Simulation summary

The (100) surface of Cd4MnS4Se (I-4) (18.3 Å film) was studied in PBEsol, where its surface formation energy equals 0.75 J/m^2.
Al-site Ga (next to 9 Al and 3 Ni) in nickel monoaluminide (P-3m1, No. 164) (substituted fraction x = 1/27) was studied in TM (remark: doubtful: it includes the strain energy of another functional's geometry), where its substitution energy equals -0.08 eV.
NbV5Mo2 (I4/mmm, No. 139) was studied in HSE06, where its density of states within about 0.4 eV of the Fermi energy equals 1.103 states/eV per atom.
Si-site Na in dizirconium silicide (I4/mcm, No. 140) (substituted fraction x = 1/8) was studied in HSE06, where its density of states within about 0.4 eV of the Fermi energy equals 0.424 states/eV per atom.
Within PBEsol+U, a neutral native H interstitial in ScAgH4Cr2O10 (P-1, No. 2) (36-atom supercell) (remark: doubtful: differences from other cells or methods may come from unequal k-meshes, smearings or other settings) is found to have a largest atomic spin magnetic moment of 1.039 μB.
Within HSE06, a (100)-oriented Ag2CdSiS4 surface (I-42m, No. 121) (8.3-Å-thick slab) is found to have an ionisation energy of 6.38 eV.
Measurements on Nb2O5 (phase not stated) find a band gap of 3.4 eV (n-type). Within r2SCAN, Se substituting for O (next to 3 Nb) in R-Nb2O5 (C2/m) (1 in 30) is found to have a theoretical width of the largest electronic gap close to EF of 2.078 eV and a theoretical gap between the highest occupied and lowest unoccupied levels of 2.078 eV.
Within PBEsol, a (010)-oriented CoNi5 surface (Cmmm, No. 65) (10.4-Å-thick slab) is found to have a density of states within about 0.2 eV of the Fermi energy of 1.365 states/eV per atom, a spin polarisation near the Fermi level of -80.65 % and a largest atomic spin magnetic moment of 1.777 μB.
The (010) surface of MgHgZnTe3 (Cm) (4.5 Å film) was studied in PBEsol+D3, where its electron affinity (EA) equals 3.25 eV.
U2MoWB8 (Amm2, No. 38) was studied in r2SCAN (remark: doubtful), where its formation energy from the elements equals -0.56 eV per atom.
The (100) surface of LaZnAs2 (P4/nmm) (8.1 Å film) was studied in r2SCAN, where its vacuum work function equals 3.89 eV.
Measurements on SnSe (Pnma) find a band gap of 0.88 eV (polycrystal, 95% dense, UV-Vis-NIR reflectance). Within HSE06, SnSe (I4/m) is found to have a theoretical width of the largest electronic gap close to EF of 1.611 eV and a theoretical gap between the highest occupied and lowest unoccupied levels of 1.611 eV.